First-principles data

PBEsol run on CoSi (cobalt monosilicide) (Pnma, #62) (remark: without LO-TO splitting) finished: maximum zone-center phonon frequency (no LO-TO splitting) = 466 cm⁻¹; vs observed: CoSi (B20 cubic, P213): highest zone-centre phonon = 423.4 cm⁻¹ (single crystal, 40 K, inelastic neutron scattering)
PBEsol run on AlGaInYP4 (Pm, #6) (remark: doubtful) finished: average high-frequency dielectric constant = 10.23, directionally averaged long-wavelength refractive index = 3.199